Simulation summary

Crystal	Symmetry	observed	Functional	Theoretical band gap E_g [eV]
AgAlTe2	I-42d	band gap 2.35 eV	RPBE	1.1
cubic boron monoarsenide	F4̄3m, no. 216	band gap 1.82 eV (zincblende)	MS2	1.6